Within DFT (PBE), tetragonal PrCr2Si2C in P4/mmm is found to have a bulk modulus of 144 GPa. Within r2SCAN meta-GGA, orthorhombic NaCuS in Fddd is found to have a formation energy of -0.74 eV per atom. hexagonal EuAgSb in P63/mmc was studied in r2SCAN meta-GGA, where its formation energy equals -0.85 eV per atom. monoclinic BiMnO3 in C2/c was studied in derived from a Pourbaix diagram (r2SCAN+U, with tabulated energies of ions and oxides), where its largest driving force per Mn atom to decompose in water at pH 0 from 1.23 to 1.8 V equals 2.17 eV. hexagonal LiBaPO4 in P63 was studied in DFT (PBE), where its density equals 3.91 g/cm³, its energy above competing phases equals -6 meV/atom and its cohesive energy equals 5.48 eV/atom. Within r2SCAN meta-GGA, orthorhombic LaRhSn in Pnma is found to have a magnetic moment of 0.00 μB per atom. Within PBEsol+DMFT at 600 K with a fixed double counting, cubic MnFeBe4 in F-43m (double counting: fixed, kelvin: 600) is found to have a magnetic ions' share of the states at the poorer edge of the gap by DMFT, taken as 0 if there is no gap or a wide band sets it of 0.0 %. Tl2BaO4 in Pnma was studied in r2SCAN meta-GGA, where its volume equals 15.5 Å³ per atom.